{"compound": "Sn7Si", "space_group": "R3m", "method": "r²SCAN", "DOS near EF (about ±0.2 eV) [states/eV per atom]": 0.045}
{"compound": "Ga5N4As", "space_group": "R3m", "method": "PET-MAD-S 1.6 (machine-learned potential)", "remark": "without LO-TO splitting", "maximum zone-center phonon frequency (no LO-TO splitting) [cm^-1]": 686}
{"compound": "Mn2Ge", "space_group": "P63/mmc", "method": "MS1", "theoretical E_gap [eV]": 0.00}
{"compound": "Mg2LaHgP3", "space_group": "P63/mmc", "method": "PBE0", "theoretical E_gap [eV]": 1.16}
{"compound": "TiAgZnCd", "space_group": "P4mm", "method": "GGA-PBEsol", "min. optical phonon freq. at Γ (imag. as negative) [cm^-1]": 85.84, "e-ph resistivity at room temperature (I ∥ ab) [μΩ·cm]": 14.78, "c-axis electron-phonon resistivity at room temperature [μΩ·cm]": 26.90, "electron-phonon interaction constant lambda": 0.314, "electron mean free path (EMFP) at room temperature [nm]": 7.057}
{"compound": "Si6GeC5", "space_group": "P31m", "system": "+1.5% shear strain between [1-100] and [0001]", "method": "B1WC", "theoretical minimum direct energy gap [eV]": 2.331}
{"compound": "MgMnSi", "space_group": "P4/nmm", "method": "r²SCAN+D3(BJ)", "remark": "not the ground state", "formation energy from the elements [eV/atom]": -0.27}
{"compound": "NaLi4NBr2", "space_group": "R-3m", "method": "GGA-PBEsol", "min. optical phonon freq. at Γ (imag. as negative) [cm^-1]": 68.95, "average high-frequency dielectric constant": 3.968, "static refractive index n(0) averaged over directions": 1.992, "extraordinary minus ordinary refractive index": 0.010}
{"compound": "L12 TiPd3", "space_group": "Pm-3m", "system": "-1% (001) biaxial strain", "method": "rVV10", "DOS near EF (about ±0.2 eV) [states/eV per atom]": 0.699, "average vF [10⁵ m/s]": 1.872, "strain energy per atom [meV per atom]": 2.796, "average in-plane stress (tensile positive) [GPa]": -2.596}
{"compound": "Al2SSe2", "space_group": "Imm2", "method": "PET-OMat-S (machine-learned potential)", "V/N [A^3/atom]": 25.2}
{"compound": "BaSeI", "space_group": "Immm", "method": "TPSS", "remark": "doubtful", "directionally averaged hole effective mass (harmonic mean) [m_e]": 2.444}
{"compound": "AgZn2InO4", "space_group": "I-42m", "system": "uniaxially strained by -1% along [110]", "method": "HSE", "theoretical E_gap [eV]": 1.19}
{"compound": "Zn3PdAg", "space_group": "C2/c", "method": "r²SCAN-L", "V/N [A^3/atom]": 15.1}
{"compound": "NaBiSe2", "space_group": "R-3m", "method": "r²SCAN", "remark": "without LO-TO splitting", "maximum zone-center phonon frequency (no LO-TO splitting) [cm^-1]": 169}
{"compound": "InHgF3", "space_group": "Pm-3m", "method": "HSE", "calculated density [g/cm3]": 6.498, "average distance from each atom to its closest neighbor [Å]": 2.472, "cell length a [Å]": 4.565, "mean distance between the mercury site and the 6 closest atoms [Å]": 2.283}
{"compound": "Zr3Pd2PtZn3In3", "space_group": "Imm2", "method": "r²SCAN+D3(BJ)-ATM", "DOS near EF (about ±0.4 eV) [states/eV per atom]": 0.347}
{"compound": "Ti5MoAl2C4", "space_group": "P3m1", "method": "r²SCAN", "e-ph resistivity at room temperature (I ∥ ab) [μΩ·cm]": 29.45, "c-axis electron-phonon resistivity at room temperature [μΩ·cm]": 145.8, "electron-phonon interaction constant lambda": 0.227, "electron mean free path (EMFP) at room temperature [nm]": 9.348}
{"compound": "alpha-quartz silicon(IV) oxide", "space_group": "P3221", "method": "rSCAN", "V/N [A^3/atom]": 12.6, "measured": "volume 12.54 Å³/atom (diffraction)"}
{"compound": "RuIn3", "space_group": "P42/mnm", "method": "r²SCAN", "min. optical phonon freq. at Γ (imag. as negative) [cm^-1]": 48.38, "orientation-averaged phonon thermal conductivity at room temperature [W m⁻¹ K⁻¹]": 3.974, "in-plane (⊥ c) lattice thermal conductivity at room temperature [W m⁻¹ K⁻¹]": 4.204, "κph ∥ c at room temperature [W m⁻¹ K⁻¹]": 3.514, "κl,avg (300 K, no isotope scattering) [W m⁻¹ K⁻¹]": 3.987, "measured": "thermal conductivity 5.5 W/(m K) (300 K, less the electrons' part, lattice part), thermal conductivity 2 W/(m K) (polycrystal, 290 K, steady state)"}
{"compound": "Lu2CuAu", "space_group": "Fm-3m", "method": "GGA-PBEsol", "remark": "without LO-TO splitting", "maximum zone-center phonon frequency (no LO-TO splitting) [cm^-1]": 119}
{"compound": "Hg4CdS5", "space_group": "I-4m2", "method": "r²SCAN", "remark": "doubtful: the gap is so narrow that the bands may be crossed or inverted", "theoretical minimum direct energy gap [eV]": 0.091}
{"compound": "Zr2SSeTe2", "space_group": "R3m", "method": "GGA-PBEsol", "remark": "doubtful: it includes the strain energy of another functional's geometry", "formation energy from the elements [eV/atom]": -1.05}
{"compound": "NiAs-type scandium monotelluride", "space_group": "P63/mmc", "system": "uniaxially strained by +2% along [1-100]", "method": "HSE", "DOS near EF (about ±0.2 eV) [states/eV per atom]": 0.517, "strain energy per atom [meV per atom]": 2.093, "uniaxial stress (+ tensile, − compressive) [GPa]": 1.391}
{"compound": "Mg5CdS2Se4", "space_group": "P1", "method": "LDA", "electron effective mass m* [m_e]": 0.18}